Calculated properties

Q: What does HISS give for La3Ta2N6 [I4/mmm]?
A: The density of states within about 0.4 eV of the Fermi energy is 0.139 states/eV per atom.

Q: What does r2SCAN give for a neutral Al vacancy (V(Al)) (next to 12 Ag) in Ag8Al3 [C2/m] (33-atom cell, Al-rich)?
A: The E_form is 0.81 eV.

Q: What does LDA give for substitutional Rh (Rh(Si)) (site 3 of 3) in open-framework Si (Si24) [Cmcm] (1 in 36) (remark: doubtful)?
A: The net spin magnetic moment per cell is 0.010 μB and the largest on-site spin moment is 0.002 μB.

Q: What does PBEsol give for a thin (0001)-oriented layer of Mg4PdZn2 (about 7 Å thick (on the ordered crystal's own axes), with Cd for the outermost Mg)?
A: The WF is 4.19 eV.

Q: What does HSE06 give for SmRu2P2 [I4/mmm]?
A: The largest on-site spin moment is 5.724 μB.

Q: What does LDA give for a neutral Zn vacancy in TiNbZn4 [F-43m] (24-atom cell, from the pure elements) (remark: doubtful: it includes the strain energy of another functional's geometry)?
A: The E_form is 2.04 eV.

Q: What does r2SCAN give for a neutral Si vacancy (V(Si)) in CoAlSi [P21/m] (36-atom cell) (remark: doubtful: the average over energy may be far from the value at the Fermi level itself, and can even change the other way)?
A: The density of states within about 0.4 eV of the Fermi energy is 0.383 states/eV per atom.

Q: What does r2SCAN give for FePd2Se2 [Ibam] (remark: doubtful: it includes the strain energy of another functional's geometry)?
A: The formation energy from the elements is -0.20 eV atom⁻¹.

Q: What does PBEsol give for In substituting for Si (site 1 of 6) in SnSi6C4Ge3 [P1] (1 in 18)?
A: The density of states within about 0.4 eV of the Fermi energy is 0.138 states/eV per atom.

Q: What does r2SCAN give for a neutral Cu vacancy (V(Cu)) (9-fold site) in Sr3MgCu3 [P21/m] (28-atom cell)?
A: The density of states within about 0.4 eV of the Fermi energy is 0.596 states/eV per atom.

Q: What does PBEsol give for Re substituting for S (site 1 of 3) in V5S8 [C2/m] (1 in 16) (remark: doubtful: the moment doesn't fit the electron count, so bands are partly filled on this k-mesh)?
A: The density of states within about 0.4 eV of the Fermi energy is 0.677 states/eV per atom, the DOS spin polarization near EF is 8.58 %, the net spin magnetic moment per cell is 1.717 μB and the largest on-site spin moment is 1.314 μB.

Task: estimate the mTASK result for a sheet of CoBr2 [P-3m1] (1 layer).
Answer: magnetic moment per atom 1.00 μB per atom

Q: What does HSE06 give for Ni replacing Zn (Ni(Zn)) (site 3 of 3) in MgLa2Zn4Si3 [P-4m2] (25% Ni)?
A: The density of states within about 0.4 eV of the Fermi energy is 0.281 states/eV per atom.

Task: estimate the mBEEF result for CsRbO2Cl [Cm].
Answer: density of states within about 0.2 eV of the Fermi energy 1.908 states/eV per atom

Q: What does PET-OMat-S (machine-learned potential) give for B substituting for Si (site 3 of 5) in GeSi5 [Cc] (1 in 60)?
A: The energy of substitution is 0.41 eV.

Q: What does r2SCAN give for the (100) surface of Ag2AlBO4 [I-4] (4.8 Å film)?
A: The surface energy per unit area is 1.33 J/m².

Task: estimate the SCAN+rVV10 result for a (001)-oriented CoAsTe surface [P213] (8.9 Å film) (remark: doubtful: it includes the strain energy of another functional's geometry).
Answer: surface energy per unit area 1.07 J/m²

Q: What does r2SCAN give for TiNbAu [P4/nmm]?
A: The lattice parameter a is 3.334 angstrom, the lattice constant c is 9.302 angstrom, the density ρ is 10.85 g cm⁻³, the average nearest-neighbor distance ⟨dNN⟩ is 2.763 angstrom and the smallest interatomic separation is 2.745 angstrom.

Q: What does PBEsol give for a neutral Al vacancy (V(Al)) (site 1 of 5) in InAl5P4Sb2 [P3m1] (48-atom cell)?
A: The density of states within about 0.4 eV of the Fermi energy is 0.182 states/eV per atom.

Task: estimate the SG4 result for Bi replacing Se (Bi(Se)) (site 3 of 4) in AuPSe4 [P-1] (1 in 24) (remark: doubtful: it includes the strain energy of another functional's geometry).
Answer: energy of substitution 0.75 eV

Task: estimate the HSE06 result for a (010)-oriented Sn6AsTe3S2 surface [C2/m] (19.1 Å film).
Answer: WF 4.62 eV

Task: estimate the PBEsol result for ordered Ag8Si0.5Ge0.5 [C2/m].
Answer: shear sound speed (polycrystalline) 1.577 km/s and ΘD (elastic) 208.6 K

Q: What does SCAN+rVV10 give for the (010) surface of Ti5Sb [Cmmm] (6.5 Å film)?
A: The computed band gap Eg is 0.00 eV.

Q: What does r2SCAN give for Co substituting for Fe in Zr3FeN [Cmcm] (1 in 6) (remark: doubtful: the cells may be in different spin or electronic states, so their differences needn't come from the stated change)?
A: The energy of substitution is -1.39 eV.

Q: What does LDA give for a sheet of SnSSe [C2/c] (2 layers)?
A: The hole eff. mass (directional harmonic avg.) is 0.461 m0.

Task: estimate the r²SCAN+rVV10 result for V substituting for Co (6-fold site) in Hf4Co7Ge6 [Im-3m] (1 in 14).
Answer: energy of substitution 0.05 eV

Task: estimate the HISS result for a (110)-oriented LiPF6 surface [Fm-3m] (12.9 Å film).
Answer: computed Eg (direct) 10.64 eV

Task: estimate the HISS result for NiAs-type BaO.
Answer: computed band gap Eg 4.44 eV
Experimentally, BaO (NaCl structure, Fm-3m) has a band gap of 3.98 eV (2 K, direct, at X).

Task: estimate the r²SCAN+SOC result for a (10-10)-oriented IrPd2Te6 surface [P-31m] (18.5 Å film).
Answer: density of states within about 0.2 eV of the Fermi energy 0.441 states/eV per atom

Task: estimate the HISS result for Pt substituting for Pd in Ir2PdZn4 [I4/mmm] (1 in 4).
Answer: density of states within about 0.4 eV of the Fermi energy 0.138 states/eV per atom

Q: What does r2SCAN give for Lu replacing Ce (Lu(Ce)) in ceria (CeO2) (1 in 16)?
A: The lattice parameter a is 5.428 angstrom, the avg. dopant–NN distance (8 neighbors) is 2.339 angstrom and the change in average atomic volume is -0.502 %.

Task: estimate the TM result for Ti3Al [Pmmn] (remark: doubtful: it includes the strain energy of another functional's geometry).
Answer: formation energy from the elements -0.28 eV atom⁻¹
In experiments on Ti3Al (P63/mmc), the formation enthalpy is -96 kJ/mol.